## thortveitite-type In2Ge2O7, +1% [001] uniaxial strain
r2SCAN+rVV10 results
lowest optical phonon at the zone centre (negative if imaginary): -35.95 cm⁻¹

## ReO3-type WO3, -1.2% [111] uniaxial strain
MACE-MPA-0 (machine-learned potential) results
lowest optical phonon at the zone centre (negative if imaginary): -96.86 cm⁻¹

## Mg2SiO4 [Fd-3m]
r²SCAN results
lowest optical phonon at the zone centre (negative if imaginary): 213.3 cm⁻¹

## TaN [P6_3/mmc], (0001) in-plane biaxial strain of -1.5%
PET-OMat-S (machine-learned potential) results
lowest optical phonon at the zone centre (negative if imaginary): 122.5 cm⁻¹

## Sb2Ga2PAs3 [Pm]
PBEsol results
lowest optical phonon at the zone centre (negative if imaginary): 44.03 cm⁻¹

## NbSe2, sheet, in-plane strain: +0.5%, biaxial
PET-MAD-S 1.6 (machine-learned potential) results
lowest optical phonon at the zone centre (negative if imaginary): 110.9 cm⁻¹

## GaAlN2 [P3m1], +2.4% biaxial strain in the (0001) plane
PBEsol results
lowest optical phonon at the zone centre (negative if imaginary): 121.4 cm⁻¹
mean electronic relative permittivity: 5.260
long-wavelength refractive index (mean over directions): 2.293
birefringence (extraordinary less ordinary index): 0.013
measured: Al0.5Ga0.5N (alloy, P63mc): electronic permittivity = 4.4 (film, in the basal plane, infrared ellipsometry)

## ordered InSe0.5S0.5 [P-6m2], under biaxial strain of +3% in the (0001) plane, other dimensions fixed
PBE+D3(BJ) results
lowest optical phonon at the zone centre (negative if imaginary): 17.52 cm⁻¹

## Sn3HfO8 [C222]
PBEsol results
lowest optical phonon at the zone centre (negative if imaginary): 97.88 cm⁻¹
mean electronic relative permittivity: 4.151
long-wavelength refractive index (mean over directions): 2.037

## Sn2SSe [R-3m]
PBE results
lowest optical phonon at the zone centre (negative if imaginary): -47.85 cm⁻¹

## ordered Mg0.5Zn0.5O [P-3m1], +2.4% axial strain along [11-20] at fixed cross-section
PBEsol results
lowest optical phonon at the zone centre (negative if imaginary): 75.45 cm⁻¹

## CuPt-ordered InP0.5As0.5, -1% [0001] uniaxial strain
r²SCAN results
lowest optical phonon at the zone centre (negative if imaginary): 48.40 cm⁻¹

## YSc2GaN4 [R3m]
PET-OMAD-S (machine-learned potential) results
lowest optical phonon at the zone centre (negative if imaginary): 90.19 cm⁻¹

## ordered Rb0.5K0.5AlF4 [Cmmm]
PBEsol results
lowest optical phonon at the zone centre (negative if imaginary): -34.01 cm⁻¹
mean electronic relative permittivity: 2.065
long-wavelength refractive index (mean over directions): 1.437

## Fe2BiScO6 [R3]
PET-OMat-S (machine-learned potential) results
lowest optical phonon at the zone centre (negative if imaginary): 120.8 cm⁻¹

## CuPt-ordered Ga0.5Al0.5As [R3m]
GFN1-xTB (tight binding) results
lowest optical phonon at the zone centre (negative if imaginary): 43.97 cm⁻¹

## ordered GeS0.5Se0.5, sheet, in-plane strain: +1%, biaxial
PBE results
remark: doubtful: it relaxed to a cell whose proportions differ from the given one's by over 8%
lowest optical phonon at the zone centre (negative if imaginary): 74.51 cm⁻¹

## half-Heusler BiPtLu [F-43m]
PBE results
lowest optical phonon at the zone centre (negative if imaginary): 111.9 cm⁻¹

## W3SeO12 [Pmm2]
PET-MAD-S 1.6 (machine-learned potential) results
lowest optical phonon at the zone centre (negative if imaginary): -131.5 cm⁻¹

## GeS, sheet
PBE results
lowest optical phonon at the zone centre (negative if imaginary): 86.50 cm⁻¹

## MgSnN2 [R3m], at 2.5 GPa
PET-OMAD-S (machine-learned potential) results
lowest optical phonon at the zone centre (negative if imaginary): 121.5 cm⁻¹

## chalcopyrite GaAgSe2 [I-42d]
LDA results
lowest optical phonon at the zone centre (negative if imaginary): 18.22 cm⁻¹

## CuBr, sheet
PBE results
lowest optical phonon at the zone centre (negative if imaginary): 51.97 cm⁻¹

## Ba2ZnTeO6 [Fm-3m], -1% biaxial strain in the (001) plane
PET-OMAD-S (machine-learned potential) results
lowest optical phonon at the zone centre (negative if imaginary): 56.79 cm⁻¹